{"formula": "SmKO₂", "sg": "P6₃/mmc, No. 194", "xc": "SevenNet-0 (machine-learned potential)", "formation enthalpy [eV/atom]": -2.47}
{"formula": "TiO₂", "sg": "P3₂21, No. 154", "case": "(0001)-plane biaxial strain: +1.5%", "xc": "DFT (LDA)", "mean atomic volume [A^3/atom]": 15.6, "experimental value": "unstrained TiO2 (P42/mnm): volume = 10.39 Å³/atom (300 K, diffraction)"}
{"formula": "BaSrCa2Ti4O12", "sg": "I4/mmm", "case": "+2% biaxial strain in the (001) plane", "xc": "CHGNet 0.3.0 (machine-learned potential)", "strain energy [meV/atom]": 9.028, "average of the two in-plane principal stresses (tension taken as positive) [GPa]": 5.681}
{"formula": "palladinite (PdO)", "xc": "DFT-PBEsol", "mean atomic volume [A^3/atom]": 12.3, "experimental value": "volume = 12.23 Å³/atom (diffraction)"}
{"formula": "TaW₃S₇Se", "sg": "P3m1, No. 156", "case": "biaxially strained by +3% in the (0001) plane, cell otherwise fixed", "xc": "PBE+D3(BJ)", "mean nearest-neighbour distance [angstrom]": 2.455, "minimum first-shell distance around W [angstrom]": 2.430, "maximum distance from W to its first-shell neighbors [angstrom]": 2.548}
{"formula": "PbHfO₂S", "sg": "P4/mmm, No. 123", "xc": "SCAN", "calculated minimum direct band gap [eV]": 1.596}
{"formula": "rock-salt CsBr", "sg": "Fm-3m", "xc": "DFT-r2SCAN", "formation enthalpy [eV/atom]": -2.12, "experimental value": "CsBr (Pm-3m): formation enthalpy = -395 kJ/mol (298 K)"}
{"formula": "Ga₂Al₂N₃As", "sg": "Cm, No. 8", "case": "(010)-plane biaxial strain: +1%", "xc": "PET-MAD-S 1.6 (machine-learned potential)", "mean atomic volume [A^3/atom]": 13.5}
{"formula": "ZnSn₃O₄", "case": "2D form", "xc": "DFT-PBEsol", "me* [mₑ]": 0.68}
{"formula": "Tl₆WO₆", "sg": "R3̄, No. 148", "xc": "DFT-PBE", "me* [mₑ]": 0.68}
{"formula": "ScHfCu₂", "sg": "P4/mmm, No. 123", "xc": "DFT-r2SCAN", "frequency of the lowest Γ-point optical mode (negative values denote imaginary frequencies) [1/cm]": 106.3}
{"formula": "SrHfSb₂Te₂", "sg": "P4mm, No. 99", "case": "(100)-plane biaxial strain: -2.25%", "xc": "DFT-PBE", "mean atomic volume [A^3/atom]": 28.6}
{"formula": "NbF₅", "sg": "I4/m, No. 87", "xc": "PET-OMat-S+D3(BJ) (machine-learned potential)", "c44 [GPa]": 10.18, "Hill-averaged Poisson ratio": 0.218}
{"formula": "Mg₃ZnO₄", "sg": "P4/mmm, No. 123", "xc": "DFT-PBE", "bulk elastic modulus [GPa]": 154}
{"formula": "Ga₃AlSb₄", "sg": "P3m1, No. 156", "xc": "GLLB-SC", "calculated electronic band gap [eV]": 0.35}
{"formula": "Na₂La₂Si₃O₁₀", "sg": "I4/mmm, No. 139", "xc": "B3LYP", "calculated electronic band gap [eV]": 4.83}